Mo$_4$S$_5$Se$_3$ [P3m1], -1.2% biaxial strain in the (0001) plane
functional: PBE+D3(BJ)
cell length a: 3.157 Å
c-axis lattice parameter: 24.75 Å
ρ: 6.070 g cm⁻³
nearest-neighbor distance averaged over all atoms: 2.425 Å
shortest center-to-vertex distance in the Se coordination polyhedron: 2.514 Å
maximum first-shell bond length around selenium: 2.515 Å

NdPt5 [P6/mmm], +1% uniaxial strain along [0001]
functional: DFT-PBE
cell length a: 5.399 Å
c-axis lattice parameter: 4.477 Å
ρ: 16.45 g cm⁻³
nearest-neighbor distance averaged over all atoms: 2.778 Å
shortest center-to-vertex distance in the Nd coordination polyhedron: 3.117 Å
maximum first-shell bond length around neodymium: 3.507 Å
lab value: unstrained NdPt5 (P6/mmm): a = 5.346, c = 4.392 Å (diffraction)

Co$_2$CaO$_3$ [Pmmn]
functional: PBE+U
cell length a: 4.228 Å
lattice parameter b: 10.32 Å
c-axis lattice parameter: 3.644 Å

Sn$_2$SiGeO$_8$ [Immm], -2.25% biaxial strain in the (001) plane
functional: DFT-PBEsol
cell length a: 5.884 Å
lattice parameter b: 6.224 Å
c-axis lattice parameter: 6.530 Å
ρ: 6.474 g cm⁻³
nearest-neighbor distance averaged over all atoms: 1.829 Å
shortest center-to-vertex distance in the O coordination polyhedron: 1.761 Å

AlInO$_3$ [C2/m], at 6 GPa
functional: DFT-PBE
cell length a: 12.78 Å
lattice parameter b: 3.168 Å
c-axis lattice parameter: 5.913 Å
ρ: 5.369 g cm⁻³
nearest-neighbor distance averaged over all atoms: 1.838 Å
shortest center-to-vertex distance in the Al coordination polyhedron: 1.751 Å

PbMgCa$_2$Ge$_2$ [P$\bar{4}$m2], +2.4% biaxial strain in the (110) plane
functional: DFT-PBE
cell length a: 5.078 Å
c-axis lattice parameter: 6.979 Å
ρ: 4.219 g cm⁻³
nearest-neighbor distance averaged over all atoms: 3.073 Å
shortest center-to-vertex distance in the Ca coordination polyhedron: 3.106 Å
maximum first-shell bond length around calcium: 3.654 Å

Si$_2$GeO$_6$ [C222], at 10 GPa
functional: DFT-r2SCAN
cell length a: 5.012 Å
lattice parameter b: 8.572 Å
c-axis lattice parameter: 5.632 Å
ρ: 3.085 g cm⁻³
nearest-neighbor distance averaged over all atoms: 1.599 Å
shortest center-to-vertex distance in the Si coordination polyhedron: 1.581 Å

PdNi3Si4 [Pm], +3.6% uniaxial strain along [001]
functional: DFT-r2SCAN
cell length a: 5.267 Å
lattice parameter b: 3.260 Å
c-axis lattice parameter: 5.962 Å
ρ: 6.406 g cm⁻³
nearest-neighbor distance averaged over all atoms: 2.314 Å
shortest center-to-vertex distance in the Ni coordination polyhedron: 2.248 Å

Sr2FeAlO5 [Ima2]
functional: PBE+U
cell length a: 15.09 Å
lattice parameter b: 5.793 Å
c-axis lattice parameter: 5.562 Å

Hf3Ge3N8 [R3]
functional: DFT-PBEsol
cell length a: 9.975 Å
c-axis lattice parameter: 6.423 Å
ρ: 7.789 g cm⁻³
nearest-neighbor distance averaged over all atoms: 1.892 Å

AlNiLi$_2$O$_4$ [C2/m], -3% biaxial strain in the (001) plane
functional: DFT-PBEsol
cell length a: 9.325 Å
lattice parameter b: 2.755 Å
c-axis lattice parameter: 4.949 Å
ρ: 4.322 g cm⁻³
nearest-neighbor distance averaged over all atoms: 1.929 Å
shortest center-to-vertex distance in the Al coordination polyhedron: 1.888 Å

Al$_3$B$_5$N$_8$ [Pm], at 1 GPa
functional: PBE+D3(BJ)
cell length a: 4.723 Å
lattice parameter b: 2.665 Å
c-axis lattice parameter: 12.02 Å
ρ: 2.712 g cm⁻³
nearest-neighbor distance averaged over all atoms: 1.526 Å
shortest center-to-vertex distance in the N coordination polyhedron: 1.378 Å